Calculated properties

Mo2Ta2CN3 (space group P3m1, no. 156); MACE-MPA-0 (machine-learned potential); bulk modulus 355 GPa
SiGe (space group Pm, no. 6), (001) plane strained biaxially by +2%, remaining dimensions unchanged; GFN1-xTB (tight binding); E_strain 9.936 meV per atom; average of the two in-plane principal stresses (tension taken as positive) 3.245 GPa
GaSn (space group Imm2), +1% biaxial strain in the (001) plane; DFT (PBE); average volume per atom 24.1 Å^3/atom
2H-WSe2 (space group P6_3/mmc, no. 194), (0001) plane strained biaxially by -3%, remaining dimensions unchanged; GLLB-SC; effective mass of electrons 0.38 mₑ
tetradymite-type Sb2SeTe2 (space group R-3m, no. 166); PBE+D3(BJ); lowest optical phonon frequency at Γ (imaginary shown as negative) 49.44 cm-1
CdHg3Se2Te2 (space group Pm); DFT (PBEsol); shortest Te–neighbor distance in the first coordination shell 2.777 Å; longest center-to-vertex distance in the Te coordination polyhedron 2.831 Å
Ag5Cl3I2 (space group Immm, no. 71), +1% biaxial strain parallel to (001); GFN1-xTB (tight binding) (remark: doubtful); mh* (harmonic average over directions) 0.639 mₑ
ScInO3 (space group C2/m), on the lattice of ScGaO3; DFT (PBE); mean distance to the closest neighbouring atom 2.013 Å; mean bond length between the In site and its 4 nearest neighbours 2.019 Å
rhombohedral AgBiSe2, uniaxially strained by +1.5% along [0001]; HSE06@PBE; calculated band gap 0.83 eV [measured: unstrained AgBiSe2 (P-3m1): band gap = 0.6 eV (at an unstated temperature)]
Fe4STe3 (space group I4mm, no. 107), at p = 12 GPa; PBE+D3(BJ); a-axis lattice constant 4.876 Å; cell length c 11.24 Å; mass density 7.929 g/cm³; mean distance to the closest neighbouring atom 2.333 Å; shortest Te–neighbor distance in the first coordination shell 2.492 Å; longest center-to-vertex distance in the Te coordination polyhedron 2.514 Å
TaNbC (space group P3m1, no. 156), uniaxially strained by -1.5% along [0001]; DFT (PBE); average strain perpendicular to the loading direction 0.340 %
SnGe5C2 (space group P3m1, no. 156); rev-vdW-DF2; DOS within ~0.2 eV of EF 0.240 states/eV per atom
tetragonal HfO2, -1.5% biaxial strain parallel to (110); DFT (PBE); E_strain 7.014 meV per atom; average of the two in-plane principal stresses (tension taken as positive) -6.555 GPa
W2Se3Te, atomically thin sheet, uniaxially strained in-plane by +1.5%, normal to a shortest lattice vector; HSE06@PBE (remark: doubtful); ionization potential (IP) 5.33 eV
Ti3HfCN3 (space group Amm2, no. 38), +1.5% biaxial strain parallel to (100); PET-OMat-S (machine-learned potential); E_strain 7.147 meV per atom; average of the two in-plane principal stresses (tension taken as positive) 7.299 GPa
SnSi7C8 (space group Pm, no. 6), applied [010]–[100] shear of +1.5%; HSE06@PBE; calculated minimum direct band gap 2.534 eV
RuCu3 (space group P4/mmm, no. 123), applied [110]–[001] shear of +3%; vdW-DF; DOS within ~0.2 eV of EF 0.871 states/eV per atom; ⟨vF⟩ 3.984 10⁵ m/s; E_strain 2.753 meV per atom; shearing stress (τ) 2.261 GPa
Co2WMoO8 (space group P2, no. 3), uniaxially strained by -2.4% along [100]; DFT (PBE); highest spin magnetic moment among all atomic sites 2.543 μB; E_strain 3.150 meV per atom; uniaxial stress (tension positive) -3.575 GPa
Ge; DFT (PBE); average volume per atom 24.0 Å^3/atom [measured: volume = 22.63 Å³/atom (diffraction)]
Mg3ZnO4 (space group Pm-3m, no. 221), applied [001]–[110] shear of +1.2%; PET-OMAD-S (machine-learned potential); lowest optical phonon frequency at Γ (imaginary shown as negative) 188.6 cm-1
GaN, -2% biaxial strain parallel to (0001); r2SCAN meta-GGA; lowest optical phonon frequency at Γ (imaginary shown as negative) 139.8 cm-1
CuAlTi2O6 (space group R3), -3% uniaxial strain along [1-100]; HSE06 hybrid DFT; calculated minimum direct band gap 2.169 eV
Cu4Co3Ni (space group P4/mmm, no. 123); MACE-MPA-0 (machine-learned potential); bulk modulus 159 GPa
pyrochlore In2Ge2O7; DFT (PBE); average volume per atom 11.0 Å^3/atom [measured: In2Ge2O7 (C2/m): volume = 12.73 Å³/atom (300 K, diffraction)]
Pd2NCl (space group P4_2, no. 77); optB88-vdW (remark: doubtful: it includes the strain energy of another functional's geometry); formation energy per atom 0.27 eV atom⁻¹
Ta2TiVC4 (space group C2/m, no. 12), uniaxially strained by +2.4% along [010]; PET-OMAD-S (machine-learned potential); E_strain 6.498 meV per atom; uniaxial stress (tension positive) 8.801 GPa
Eu2FeAl8 (space group P4/mmm, no. 123); PBE+U; a-axis lattice constant 4.302 Å; cell length c 11.42 Å
GaAl2B3N6 (space group Amm2, no. 38); PBE+D3(BJ); average volume per atom 11.4 Å^3/atom
Ga2AlPAs2 (space group I-4m2, no. 119), -3.6% biaxial strain parallel to (100); DFT (PBEsol); lowest optical phonon frequency at Γ (imaginary shown as negative) 73.33 cm-1
Y2ScAlO6 (space group P4/mmm, no. 123); DFT (PBE) (remark: doubtful); mh* (harmonic average over directions) 0.736 mₑ
Na2FeO4 (space group Cmcm, no. 63), ferromagnetic (001) planes stacked antiferromagnetically; LDA+U (remark: doubtful: it includes the strain energy of another functional's geometry); total energy with respect to the ferromagnetically initialised solution -9.55 meV per Fe atom
Li2LaGa (space group Fm-3m, no. 225); MACE-MPA-0 (machine-learned potential); formation energy per atom -0.27 eV atom⁻¹